formula, space group, system, observed, theory, remark, result
Mg2Cd3Hg3S8, No. 16, -, -, DFT (r2SCAN), -, effective mass of electrons 0.16 mₑ
Ga2AsCl, No. 31, -, -, DFT-LDA, -, "near-Fermi-level density of states (DOS, window half-width ≈ 0.2 eV) 0.059 states/eV per atom"
Ta2NbVO10, Pm, -0.8% biaxial strain in the (001) plane, -, DFT (r2SCAN), -, mean atomic volume 13.3 Å^3/atom
NbWCN, Cm, -, -, r²SCAN+SOC, -, "near-Fermi-level density of states (DOS, window half-width ≈ 0.4 eV) 0.117 states/eV per atom"
titanium orthosilicate, No. 91, -, -, PBE+U, -, mean atomic volume 20.9 Å^3/atom
CdZnSSe, No. 25, "(010) biaxial strain, ε = +2%", -, Stillinger-Weber (force field), -, mean atomic volume 24.4 Å^3/atom
Pb5Ge11, No. 156, "(0001) biaxial strain, ε = +3%", -, DFT (PBEsol), -, calculated Eg 0.00 eV
aluminium antimonide, No. 216, -, smallest direct gap = 2.2 eV (Gamma-point gap), hybrid DFT (HSE06), -, calculated minimum direct band gap 2.345 eV
TaGe, No. 194, under 4.5 GPa, -, PET-OMat-S (machine-learned potential), -, mean atomic volume 16.7 Å^3/atom
YNbO4, P2/c, -2% biaxial strain in the (010) plane, "unstrained YNbO4 (M fergusonite (monoclinic), C2/c): highest zone-centre phonon = 815 cm⁻¹ (powder, Raman-active modes only, Raman spectroscopy)", DFT (PBEsol), without LO-TO splitting, highest-frequency Γ mode without LO–TO splitting 813 cm-1
Al3Nb3C4, P3m1, -, -, DFT (PBEsol), -, E_form 0.09 eV per atom
Sr2BiNbO6, No. 123, -, -, DFT (PBE), -, directionally averaged hole effective mass (harmonic mean) 0.205 mₑ
CdZn7Te8, No. 160, "(0001) biaxial strain, ε = +1%", -, PBE+D4, -, calculated Eg 0.87 eV
cubic double perovskite barium yttrium niobate, -, "(111) biaxial strain, ε = -2%", "unstrained Ba2YNbO6 (Fm-3m): band gap = 3.8 eV (powder, diffuse reflectance)", HSE06@PBE, -, calculated Eg 4.84 eV
GeSb2S2Te2, I-4m2, -, -, DFT (PBE), -, mean atomic volume 27.2 Å^3/atom
wurtzite cadmium(II) sulfide, -, under 3 GPa, CdS (P63mc) at ambient pressure: band gap = 2.42 eV, GW (G₀W₀@PBE), -, calculated Eg 2.04 eV